Calculated properties

LaCoAl5 (space group P4/mmm) | DFT (PBEsol) | density of states within about 0.2 eV of the Fermi level: 0.281 states/eV per atom | shear modulus (Hill average): 66.15 GPa | Young's modulus (Hill average): 159.5 GPa | elastic constant C11: 183.6 GPa | elastic constant C12: 46.01 GPa | elastic constant C13: 39.86 GPa
Cs4Mg2SnSi (space group Amm2) | PET-OMat-S (machine-learned potential) | shear modulus (Hill average): 4.39 GPa | Young's modulus (Hill average): 11.57 GPa | Poisson's ratio (Hill average): 0.318 | longitudinal speed of sound in a polycrystal: 2.233 km/s | transverse speed of sound in a polycrystal: 1.155 km/s | elastic Debye temperature: 107.5 K
Al7P6Sb (space group R3m) | HISS | volume: 21.4 Å³ per atom
Sc5FeTe6 (space group P-31m) | r2SCAN meta-GGA | magnetic moment: 0.23 μB per atom
Y4Al2O (space group I4/mmm) | DFT-LDA | formation energy: -1.15 eV per atom
FrRbAg2Te2 (space group P-3m1) | HSE06 hybrid DFT | lattice constant a: 4.849 Å | lattice constant c: 10.99 Å | density: 5.781 g/cm³ | mean distance to the nearest neighbour: 3.173 Å | shortest distance from Fr to its first shell of neighbours: 4.029 Å | longest distance from Fr to its first shell of neighbours: 4.040 Å
CaMg2Se3 (space group Immm) | PET-OMAD-S (machine-learned potential) | formation energy: -1.50 eV per atom
In2AlN2Sb (space group P3m1) | HSE06 hybrid DFT (remark: doubtful: it includes the strain energy of another functional's geometry) | formation energy: -0.10 eV per atom
MgSc2In (space group Cmcm) | HSE06 hybrid DFT (remark: without LO-TO splitting) | highest zone-center phonon: 290 cm⁻¹
calcium metatantalate (CaTa2O6) (space group Imm2) | MACE-MPA-0 (machine-learned potential) | volume: 13.5 Å³ per atom; vs expt.: CaTa2O6 (Pnma): volume 12.41 Å³/atom (diffraction)
CuAg3Si2Se6 (space group P1) | r2SCAN meta-GGA | lowest optical phonon at the zone centre (negative if imaginary): 26.19 cm⁻¹
PtSiGe (space group Pmn2_1) | HSE12 | volume: 16.5 Å³ per atom